DFT results

Al2(CN2)3 (space group R-3c) by r2SCAN => magnetic moment per atom 0.0 μB per atom
Cs3SiF7 (space group P4/mbm) by r2SCAN => crystallographic density D_x 4.42 g/cm^3, formation energy with respect to competing phases -6 meV atom⁻¹, cohesion energy 4.50 eV/atom
ZrMoN2 (space group Pnma), (103) slab by r2SCAN => surface energy 2.0 J m-2
NaMgAs (space group P4/nmm) by r2SCAN+rVV10 => formation energy per atom -0.8 eV/atom
rutile SnO2 by r2SCAN => formation energy per atom -1.9 eV/atom; vs measured: formation enthalpy -138.8 kcal/mol (rutile)
mullite-type Bi2Fe2Al2O9 by r2SCAN+U => cell volume per atom 13 Å³/atom
InZr3N2 (space group P63/mmc) by r2SCAN => crystallographic density D_x 7.39 g/cm^3, formation energy with respect to competing phases 26 meV atom⁻¹, cohesion energy 6.28 eV/atom, electronic density of states at the Fermi level N(E_F) 0.48 per eV per atom
CsCa(N3)3·H2O (space group P-1) by r2SCAN => formation energy per atom -0.4 eV/atom
Rb2AgVS4 (space group Fddd) by GW (G0W0@HSE06) => theoretical E_g 2.9 eV
BaSc2F8 (space group C2) by HSE06 => theoretical E_g 8.9 eV
K2GeSe3 (space group P-1), (110) slab by r2SCAN => surface energy 0.1 J m-2
Ba2LuBiO6 (space group R-3) by r2SCAN => cell volume per atom 16 Å³/atom
Y2OsGa3 (space group Cm) by r2SCAN => cell volume per atom 20 Å³/atom
Ti8C5 (space group R-3m) by r2SCAN => formation energy per atom -0.8 eV/atom
wolframite-type ScNbO4 (space group P2/c) by HSE06 => theoretical E_g 5.1 eV; vs measured: band gap 4.8 eV (monoclinic wolframite-type, powder, UV-vis diffuse reflectance)
Th6Mn23 (space group Fm-3m) by r2SCAN => G 52 GPa, tensile modulus 125 GPa
BaPo (space group Fm-3m) by AFQMC on cohesion (with the RPA's size correction) => atomisation energy per atom calculated with AFQMC 4.05 eV/atom, proportion of the cohesion energy arising from correlation effects 31 %
Mg2SnF6 (space group P-31m) by r2SCAN => G 29 GPa, tensile modulus 77 GPa
Bi2Ti4O11 (space group C2/m), no spin by r2SCAN+rVV10 => formation energy per atom -2.8 eV/atom
chalcopyrite CuGaSe2 (space group I-42d), (101) surface by r2SCAN+rVV10 => surface energy 0.6 J m-2
Hg2CdS3 (space group Cc) by a learned potential, quasi-harmonic to first order, on a structure that the potential relaxed and DFT didn't => α_L (directional avg., 300 K, ML potential) 0.6 10⁻⁶/K, average coefficient of linear thermal expansion between 300 and 1000 K from a machine-learned interatomic potential 1.2 10⁻⁶/K, MLIP-predicted mode-averaged Gruneisen parameter at T = 300 K 0.070, (∂P/∂T)_V at 300 K from a machine-learned interatomic potential 0.12 MPa/K
AuInI4 (space group P21/m), (10-1) surface by r2SCAN+rVV10 => surface energy 0.1 J m-2
Fe2Co13 (space group P-1), (120) surface by r2SCAN => vacuum work function 5.1 eV
Ti6Ge5 (space group Ibam) by r2SCAN => cell volume per atom 16 Å³/atom; vs measured: volume 16.00 Å³/atom (diffraction)
Sr2CrSbO6 (space group C2/m) by r2SCAN+U => formation energy per atom -2.6 eV/atom
CaAl2Si2-type BaCd2As2 by HSE06 => theoretical minimum vertical gap between the valence and conduction bands 0.99 eV, theoretical band gap with SOC 0.87 eV; vs measured: band gap 0.73 eV (powder, photoluminescence)
SrCeH5 (space group Cc) by r2SCAN (remark: the magnetic order is undecided) => maximum local magnetic moment 0.91 μ_B, magnetisation μ_0M 0.13 T
Ti4MnBi2 (space group I4/mcm) by the RPA on formation and cohesion (on r2SCAN's orbitals) (remark: from hcp Ti and α-Mn) => formation energy from exact exchange plus RPA correlation (EXX+RPA) -0.256 eV/atom
Ti5Sb (space group Cmmm), (100) slab by r2SCAN => surface energy 1.6 J m-2
Ag2ZnSiS4 (space group Pc) by r2SCAN => bulk modulus B_0 67 GPa
BaPd2In (space group Pnma) by r2SCAN => theoretical E_g 0.0 eV
L21 Co2CrAl by r2SCAN => cell volume per atom 11 Å³/atom